First-principles data

Q: What does DFT-PBEsol give for the (001) surface of SrNiO2 [Cmcm] (7.4 Å film)?
A: The highest spin magnetic moment among all atomic sites is 1.218 Bohr magnetons.

Q: What does DFT-PBEsol give for MgZn5O6 [C2]?
A: The ΔEf is -1.69 eV per atom.

Q: What does DFT-PBEsol give for the (11-20) AlNbN2 surface [R-3m] (8.7 Å slab)?
A: The density of states within about 0.2 eV of the Fermi energy is 0.263 states/eV per atom.

Task: estimate the vdW-DF-C09 result for a neutral carbon interstitial in monoclinic molybdenum ditelluride (relative to the pure elements, supercell of 24 atoms) (remark: doubtful: it includes the strain energy of another functional's geometry).
Answer: formation enthalpy 2.22 eV

Q: What does HSE06@PBE give for the (010) gallium niobate surface [Cmmm] (10.0 Å slab)?
A: The VBM depth below vacuum is 8.42 eV.

Experimentally, Sb2S3 (Pnma) has a volume of 24.33 Å³/atom (225 K, diffraction).
Q: What does PET-OMAD-S+D3(BJ) (machine-learned potential) give for antimony trisulfide [Pnma]?
A: The V/N is 21.8 A^3/atom.

Task: estimate the DFT-PBE result for the (110) zirconium silicate surface [F-43m] (11.7 Å slab).
Answer: surface formation energy 1.40 J m-2

Q: What does PBE+D3(BJ) give for a neutral sulfur vacancy in Sb2SSeI2 [Pmn21] (24-atom simulation cell)?
A: The avg. 1NN radial relaxation around the defect (+ outward, − inward) is -0.167 Å and the largest displacement magnitude among host-lattice atoms is 0.479 Å.

Q: What does DFT-PBE give for Cr3CuC [Pm-3m]?
A: The calculated Eg is 0.00 eV.

When In0.5Al0.5N (alloy, wurtzite, P63mc) is measured, the optical gap is 2.56 eV (film, sputtered on sapphire, degenerate n-type 10^20-10^21 cm-3, Burstein-Moss shifted).
Q: What does PBE+D3(BJ) give for a neutral nitrogen vacancy (site 5 of 6) in ordered In0.5Al0.5N [P3m1] (36-atom simulation cell) (remark: doubtful: the moment doesn't fit the electron count, so bands are partly filled on this k-mesh)?
A: The calculated widest band gap in the vicinity of the Fermi level is 0.623 eV and the calculated HOMO-LUMO gap is 0.000 eV.

Q: What does optB88-vdW give for the (100) surface of Pt2GeSi [Pmn21] (7.3 Å film)?
A: The workfunction is 5.00 eV.

Experimentally, GaN (P63mc) has an ionisation energy of 7.5 eV (p-type; sum of electron affinity and band gap).
Task: estimate the DFT (LDA) result for the (10-10) wurtzite gallium nitride surface [P63mc] (11.2 Å slab).
Answer: VBM depth below vacuum 6.04 eV

Task: estimate the DFT-PBEsol result for a nickel substitutional on copper in RuCuAl4 [I422] (substitution level 1/4).
Answer: length of lattice vector a 5.915 Å, unit-cell parameter c 5.175 Å, average of the 10 shortest interatomic distances from the doping site 2.500 Å and relative change in volume per atom 0.159 %

Task: estimate the DFT-PBE result for the (11-20) surface of Al4P3As [R3m] (3.9 Å film).
Answer: surface formation energy 0.66 J m-2

Task: estimate the DFT (LDA) result for Ga3NAs2 [Cm].
Answer: density of states within about 0.4 eV of the Fermi energy 0.059 states/eV per atom

Task: estimate the rSCAN result for a two-dimensional crystal of AlNbN2Br2 [Pm] (1 layer thick) (remark: doubtful).
Answer: electron affinity χ 4.40 eV

Q: What does SevenNet-l3i5 (machine-learned potential) give for Sn2Ge2S5Se3 [Cm]?
A: The shear modulus (VRH average) is 19.11 GPa, the Hill Young's modulus EH is 48.67 GPa, the highest Γ-point phonon frequency of the simulation cell is 301.2 cm^-1 and the excess enthalpy over a mechanical mixture of Cm Sn4S5Se3 and Cm Ge4S5Se3 is 8.351 meV per atom.

Task: estimate the AM05 result for P substituting for Sn (site 2 of 2) in Ge2Sn [P3m1] (1 in 8) (remark: doubtful: it includes the strain energy of another functional's geometry).
Answer: substitution energy 0.47 eV

Task: estimate the PBE+D3(BJ) result for a bismuth substitutional on tin (site 4 of 4) in ZrSn4S8Se2 [P3m1] (25% Bi doping).
Answer: length of lattice vector a 3.718 Å, average of the 6 shortest interatomic distances from the doping site 2.773 Å and relative change in volume per atom 1.293 %

Measurements on Si3N4 (P31c) find a formation enthalpy of -828.7 kJ/mol (powder, 298.15 K, fluorine combustion calorimetry).
Task: estimate the DFT-PBEsol result for α-silicon nitride (remark: doubtful: it includes the strain energy of another functional's geometry).
Answer: ΔEf -1.25 eV per atom

Task: estimate the PET-MAD-S 1.6+D3(BJ) (machine-learned potential) result for a two-dimensional crystal of W2MoTe2S2Se2.
Answer: ΔEf -0.52 eV per atom

Task: estimate the PET-OMAD-S (machine-learned potential) result for InSbTe3 [R3m] (remark: doubtful: it includes the strain energy of another functional's geometry).
Answer: ΔEf -0.19 eV per atom

Task: estimate the optB88-vdW result for a two-dimensional crystal of Hf2ZrSe3Te3 [Cm] (1 layer thick).
Answer: workfunction 5.12 eV

Q: What does DFT (r2SCAN) give for Sc2AlGaN4 [Cm] (remark: doubtful: it includes the strain energy of another functional's geometry)?
A: The excess enthalpy over a mechanical mixture of C2/m ScAlN2 and C2/m ScGaN2 is 2.999 meV per atom.